Simulation summary

rhombohedral I$_6$In$_2$RbY [R3]; DFT-PBEsol; calculated band gap: 2.1 eV
trigonal AlBGaP$_3$ [P3m1]; hybrid DFT (HSE06); calculated band gap: 1.7 eV
Ag2Cu2InSn [I4mm]; DFT-PBEsol; calculated band gap: 0.0 eV
defect chalcopyrite CdIn2Te4 [I-4], at 4 GPa; DD-r2SCANH; calculated band gap: 1.9 eV; vs experiment: CdIn2Te4 (I-4) at ambient pressure: band gap 1.15 eV (293 K, indirect, unpolarized, optical absorption)
orthorhombic Se$_2$Si [Ibam]; HSE06+D3; calculated band gap: 2.9 eV; vs experiment: Se2Si (phase not stated): band gap 2.4 eV
tetragonal GaN$_3$Sc$_2$ [I4/mmm]; M11; calculated band gap: 6.9 eV
tetragonal Bi$_4$Mg$_3$ZnZr$_4$ [I4mm]; hybrid DFT (HSE06); calculated band gap: 0.0 eV
rhombohedral In$_2$O$_6$TiZn [R3], -4.5% uniaxial strain along [0001]; WC; calculated band gap: 2.2 eV
tetragonal BW$_2$ [I4/mcm], -1.5% biaxial strain in the (110) plane; hybrid DFT (HSE06); calculated band gap: 0.0 eV; vs experiment: unstrained BW2 (I4/mcm): band gap 0 eV (a metal, no gap)
monoclinic Mg$_2$O$_5$Zn$_3$ [Cm]; hybrid DFT (HSE06); calculated band gap: 3.3 eV; vs experiment: Zn0.6Mg0.4O (alloy, wurtzite, P63mc): optical gap 4.35 eV (film, 298 K, direct-gap plot, excitonic edge, barrier layer, optical transmittance)
InBN2 [P-4m2], at 4.5 GPa; HSEsol; calculated band gap: 2.0 eV
trigonal In$_4$N$_2$PSb [P3m1], -1% biaxial strain in the (0001) plane; hybrid DFT (HSE06); calculated band gap: 0.0 eV
tetragonal CdN$_2$Si [I$\bar{4}$2d], -1.2% biaxial strain in the (001) plane; DFT (r2SCAN); calculated band gap: 2.2 eV
C15 NbCo2 [Fd-3m], +1% uniaxial strain along [111]; hybrid DFT (HSE06); calculated band gap: 0.0 eV; vs experiment: unstrained NbCo2 (MgCu2 type, Fd-3m): band gap 0 eV (a metal, no gap)
SiO2 [P-3m1]; DD-r2SCANH; calculated band gap: 10.8 eV; vs experiment: SiO2 (α-quartz, P3121): band gap 8.9 eV
rhombohedral As$_2$STe$_2$ [R$\bar{3}$m]; DFT (LDA); calculated band gap: 0.5 eV
Na3MoO3F3 [R3], -4.5% biaxial strain in the (0001) plane; hybrid DFT (HSE06); calculated band gap: 5.6 eV
CsRbSe [F-43m]; DFT (r2SCAN); calculated band gap: 2.1 eV
tetragonal Au$_2$BeSe$_4$Si [I$\bar{4}$2m]; PBEsol+U; calculated band gap: 0.0 eV
orthorhombic Hg$_3$PbS$_3$Te [Pmn2$_1$]; AM05; calculated band gap: 0.7 eV
rhombohedral B$_2$PSb [R3m], +1.5% uniaxial strain along [0001]; CAM-B3LYP; calculated band gap: 4.1 eV
Rh3Pd3Zn3InGa2 [Cmm2]; DFT (LDA); calculated band gap: 0.0 eV
CaMn2P2 [P-3m1]; HISS (remark: doubtful); calculated band gap: 0.5 eV
monoclinic HKS [P2$_1$/m]; hybrid DFT (HSE06); calculated band gap: 4.4 eV